First-principles data

1. AgCsH3 in I4/mmm, No. 139: HSE compression modulus 10 GPa
2. Cd3Hg2S4Se in R3m, No. 160, biaxially strained by +2% in the (0001) plane: LDA E(ε) − E(0) 5.978 meV atom⁻¹, average in-plane stress (tensile positive) 1.885 GPa
3. CaZn5S4Se2 in P3m1: HSE calculated E_gap 2.5 eV
4. Ga4AsP2Sb in I-4: PET-OMat-S (machine-learned potential) Hill shear modulus 41.04 GPa, aggregate Young's modulus Y (VRH) 100.6 GPa, maximum zone-centre phonon frequency ω_max of the modelled cell 339.8 cm-1, enthalpy of mixing ΔH_mix from the I-42m end members Ga4P3Sb and Ga4As3Sb -2.840 meV atom⁻¹, ν_VRH 0.226, Vickers hardness H_V from an empirical formula 6.196 GPa
5. CoHf2IrLa in Cmcm, No. 63: GGA-PBEsol compression modulus 127 GPa
6. L12 AlCu3, under 3 GPa pressure: PET-OMAD-S (machine-learned potential) lowest zone-center optical phonon frequency (negative if imaginary) 169.8 cm-1
7. Cd2O4Pt in Pbam, No. 55, with the lattice vectors of Ca2PtO4: r²SCAN calculated E_gap 0.8 eV
8. MoS4Ti in R3m, No. 160: r2SCAN+SOC near-Fermi-level density of states (DOS, window half-width ≈ 0.2 eV) 0.287 states/eV per atom
9. MnFe3 in P63/mmc: r²SCAN volume per atom 13 A^3/atom
10. MgTlInZnF6 in F-43m: HISS+SOC compression modulus 80 GPa
11. Ag2SrTe2 in P-3m1, No. 164: PET-OMAD-S (machine-learned potential) ΔH_f -0.7 eV atom⁻¹
12. C2N3Ti2W3 in P3m1, No. 156: GGA-PBEsol compression modulus 337 GPa
13. TaTi3C4 in Pm-3m: GGA-PBEsol compression modulus 290 GPa
14. In6Al2Sb5As3 in Cm: r²SCAN volume per atom 31 A^3/atom
15. Cl4FLi5 in R-3m, No. 166: PET-MAD-S 1.6 (machine-learned potential) lowest zone-center optical phonon frequency (negative if imaginary) -131.2 cm-1
16. CoIn2Sr in Cmcm, No. 63: GGA-PBEsol near-Fermi-level density of states (DOS, window half-width ≈ 0.4 eV) 0.914 states/eV per atom, Hill shear modulus 29.31 GPa, aggregate Young's modulus Y (VRH) 74.19 GPa, maximum zone-centre phonon frequency ω_max of the modelled cell 181.2 cm-1, ν_VRH 0.266, polycrystalline longitudinal sound velocity 3.640 km/s
17. Cd6Te5Se in Cm: HSE calculated E_gap 1.4 eV
18. BMn2 in I4/mcm, No. 140: LDA volume per atom 8 A^3/atom; vs expt.: volume 9.29 Å³/atom (diffraction)
19. Cs2LiNaSe2 in P-4m2, No. 115: LDA electron effective mass 0.35 mₑ
20. alpha-SSn in Pnma, No. 62, uniaxial [010] strain of -0.75%: LDA (remark: doubtful: it relaxed to a cell whose proportions differ from the given one's by over 8%) E(ε) − E(0) 0.313 meV atom⁻¹, axial stress under uniaxial loading (tensile positive) -0.536 GPa
21. ErMn2Si2 in I4/mmm, No. 139: MVS net spin moment 1.6 μB per atom
22. AgMg3Zn2 in Amm2, No. 38: vdW-DF3-opt2 volume per atom 18 A^3/atom
23. Bi2LuY in C2/m, No. 12: MACE-MPA-0 (machine-learned potential) maximum zone-centre phonon frequency ω_max of the modelled cell 143.0 cm-1
24. BiFe2O8Sb in Immm, No. 71: GGA-PBEsol (remark: not the ground state; doubtful) Hill shear modulus 70.75 GPa, aggregate Young's modulus Y (VRH) 183.9 GPa, maximum zone-centre phonon frequency ω_max of the modelled cell 651.4 cm-1, ν_VRH 0.299, polycrystalline longitudinal sound velocity 5.919 km/s, polycrystalline shear wave velocity 3.166 km/s
25. BeCdS4Zn2 in P3m1, No. 156: r²SCAN unit-cell parameter a 3.782 Å, unit-cell edge length c 12.66 Å, mass density 4.027 g/cm^3, ⟨d_NN⟩ 2.272 Å, minimum distance from Zn to its nearest neighbors 2.306 Å, d_max from Zn to its first coordination shell 2.333 Å
26. AlC3Nb2Ti in R3m, No. 160: rev-vdW-DF2 (remark: doubtful: it includes the strain energy of another functional's geometry) ΔH_f -0.4 eV atom⁻¹
27. GeNi3 in P63/mmc, No. 194, uniaxial [1-100] strain of -2.4%: PET-OMat-S (machine-learned potential) volume per atom 11 A^3/atom
28. Co2RhTi in I4/mmm, No. 139, under 4.5 GPa pressure: HSE (remark: without LO-TO splitting) highest phonon wavenumber at q = 0 (without LO–TO splitting) 267 cm-1
29. Br3SbSr3 in Pm-3m, No. 221: HISS calculated lowest direct band-gap energy E_dir 2.527 eV, hole effective mass (harmonic mean over directions) 0.376 mₑ, Hill shear modulus 17.98 GPa, aggregate Young's modulus Y (VRH) 44.49 GPa, C11 68.44 GPa, C12 8.07 GPa
30. Ag2HgS2Se2Si in C2, No. 5: HSE ΔH_f -0.4 eV atom⁻¹
31. MgSe5Zn4 in I-4, No. 82: MACE-MPA-0 (machine-learned potential) ΔH_f -0.8 eV atom⁻¹
32. C2Cl4S2 in P21/c, No. 14: PET-MAD-S 1.6+D3(BJ) (machine-learned potential) lowest zone-center optical phonon frequency (negative if imaginary) 27.25 cm-1